crystal  space group  case  theory  remark  result  measured
AgHg₂BS₄  Pmn2₁, no. 31  -  an optimally tuned hybrid (PBE-based, with a spin-orbit correction)  -  min. direct gap minus Eg (optimally tuned hybrid DFT) 0.00 eV  -
Pr₃Si₆N₁₁(110) surface  P4bm, no. 100  -  r2SCAN+rVV10  4f levels left out  semilocal ionisation potential IP = E_vac − EV 3.60 eV; electron affinity Eea calculated with a semilocal XC functional 0.28 eV  -
ZrTiSi2  Pmn21  (120) surface  r2SCAN  -  meta-GGA (r2SCAN) adsorption energy for *H -0.23 eV; *OH adsorption energy ΔE from r2SCAN -1.087 eV; r²SCAN adsorption energy difference ΔE_H − ΔE_OH 0.86 eV  -
RbC₄O₃N₂H₄Br  P2₁/c, no. 14  -  r2SCAN  -  modulus of elasticity in shear 7 GPa; E-modulus 19 GPa  -
kagome Fe3Sn2  R-3m  -  r2SCAN  -  maximum local magnetic moment 2.64 μ_B; magnetization 1.04 T; spin polarization ratio at the Fermi energy (absolute value) 23 %; energy of the lowest non-ferromagnetic order relative to the ferromagnetic state 10 meV per magnetic atom  ordered moment 2.1 μB (single crystal, for Fe, 5 K, saturation magnetization per Fe), net moment 1.18 μB/atom (roughly, at 5 K)
TbMn₄Si₂  Cmmm, no. 65  -  r2SCAN  -  modulus of elasticity in shear 80 GPa; E-modulus 189 GPa  -
LaFe₉Ga₄C  I4/mcm, no. 140  -  r2SCAN  -  enthalpy of formation -0.18 eV/atom  -
LaCuW2O8  P-1  -  DD-r2SCANH with spin-orbit coupling  -  DD-r²SCANH Eg(min. direct) − Eg(fundamental) 0.03 eV  -
Cu₄Al₄(TeO₄)(SO₄)₇  Cm, no. 8  gap: own, wavelength: 589, thickness: 500  r2SCAN  -  calculated absorption onset relative to the band gap 0.03 eV; calculated Kane parameter Ep for the transition across the lowest direct bandgap 0.02 eV; n(589 nm) 1.93; 589 nm birefringence 0.331  -
PbSnTe₂  P4/mmm, no. 123  interstitial zinc atom  r2SCAN+rVV10, against HSE06's band edges  -  donor ionization energy 0.04 eV; deepest defect transition level, from the nearer of the VBM and CBM 0.04 eV  -
MnFeAl₄  P4/mmm, no. 123  double counting: fixed, kelvin: 600  r2SCAN+DMFT at 600 K with a fixed double counting  -  minimum of the magnetic-ion character at the VBM and at the CBM (DMFT, 0 if gapless or if the gap is set by a wide band) 0.00 %  -
La₄P₂I₃  P3̄m1, no. 164  -  r2SCAN+rVV10  -  layer exfoliation energy 14.35 meV Å⁻²  -